Rb3Mn2Br7(001) slab (No. 139), 13.6 Å thick film; PBEsol (remark: not the ground state); net spin moment: 0.83 Bohr magnetons per atom
CrIr2Rh (No. 119); LDA; net spin moment: 0.28 Bohr magnetons per atom
gamma-Ni(110) slab, 7.3 Å thick film; LDA; net spin moment: 0.65 Bohr magnetons per atom
FeCo4Ni8(110) slab (No. 12), 9.5 Å thick film; HSE06 (remark: doubtful: the cells may be in different spin or electronic states, so their differences needn't come from the stated change); net spin moment: 1.36 Bohr magnetons per atom
Mn2Co (No. 141); PBEsol (remark: not the ground state; doubtful); net spin moment: 0.24 Bohr magnetons per atom
ErCo2Si2 (No. 139); HISS; net spin moment: 0.60 Bohr magnetons per atom
FeRh2Sn (I4/mmm); LDA; net spin moment: 0.91 Bohr magnetons per atom [expt.: saturation moment per atom 0.925 μB (tetragonally distorted Heusler, 4.2 K)]
Ta2VFe(110) slab (No. 123), 4.3 Å thick film; PBEsol; net spin moment: 0.00 Bohr magnetons per atom
Fe2PtNi(100) slab (No. 139), 3.6 Å thick film; PBEsol; net spin moment: 1.77 Bohr magnetons per atom
CoNi2Cu5 (No. 160); r2SCAN; net spin moment: 0.36 Bohr magnetons per atom
CoIn5(100) slab (No. 140), 3.5 Å thick film; MS-B86bl (remark: doubtful); net spin moment: 0.18 Bohr magnetons per atom
Ru2CoNi2Al3(11-20) slab (No. 160), 10.2 Å thick film; PBEsol; net spin moment: 0.31 Bohr magnetons per atom
Mn2FeAl3(101) slab (No. 123), 8.1 Å thick film; r2SCAN (remark: doubtful); net spin moment: 1.25 Bohr magnetons per atom
VHfTaO6(100) slab (No. 102), 4.7 Å thick film; PBEsol; net spin moment: 0.22 Bohr magnetons per atom
Fe7Ni3, (100) slab, roughly 13 Å in thickness, a {110} face of the cubic parent, outermost iron substituted with manganese; BLYP; net spin moment: 2.05 Bohr magnetons per atom
Mn2CrCGe(100) slab (No. 140), 5.2 Å thick film; HSE03; net spin moment: 1.88 Bohr magnetons per atom
CaCo2B2N(100) slab (No. 139), 6.9 Å thick film; PBEsol; net spin moment: 0.07 Bohr magnetons per atom
ZrFeNi2Pd2 (No. 44); WC; net spin moment: 0.59 Bohr magnetons per atom
YMn2GeSi, (100) slab, ~8 Å thick, outermost Mn replaced by Cr; HSE03; net spin moment: 1.42 Bohr magnetons per atom
HfZr2Fe9 (No. 166); PBEsol; net spin moment: 1.03 Bohr magnetons per atom
Mn4GaC2As (P-6m2), (11-20) surface, 5.8 Å film; r2SCAN; net spin moment: 1.25 Bohr magnetons per atom
GdIr2Si2(100) slab (No. 139), 4.0 Å thick film; r2SCAN (remark: not the ground state); net spin moment: 1.50 Bohr magnetons per atom
Ba2CuF6 (No. 64); PBEsol; net spin moment: 0.11 Bohr magnetons per atom
SrCo2Ga2(100) slab (No. 139), 4.1 Å thick film; HISS; net spin moment: 0.71 Bohr magnetons per atom
MnSn2 (No. 140); PBEsol; net spin moment: 0.67 Bohr magnetons per atom
GdCrO4 (I41/amd); r2SCAN; net spin moment: 1.33 Bohr magnetons per atom [expt.: saturation moment per atom 1.312 μB (powder, 4 K, SQUID magnetometry at 9 T)]
AgSnCrSe3 (No. 63); r2SCAN; net spin moment: 0.50 Bohr magnetons per atom
CeIrGe3(100) slab (No. 107), 8.7 Å thick film; r2SCAN; net spin moment: 0.13 Bohr magnetons per atom
SrCuMnSe3 (Cmcm), (110) surface, 3.7 Å film; PBEsol; net spin moment: 0.67 Bohr magnetons per atom
HfTa2Mn3 (P4/mmm); r2SCAN+rVV10; net spin moment: 0.07 Bohr magnetons per atom
IrCoPtAl(110) slab (No. 99), 5.9 Å thick film; r2SCAN; net spin moment: 0.67 Bohr magnetons per atom
MnRuCoSi (No. 216); TM; net spin moment: 1.00 Bohr magnetons per atom [expt.: MnRuCoSi (alloy, Fm-3m): saturation moment per atom 0.98 μB (3 K, vibrating sample magnetometry)]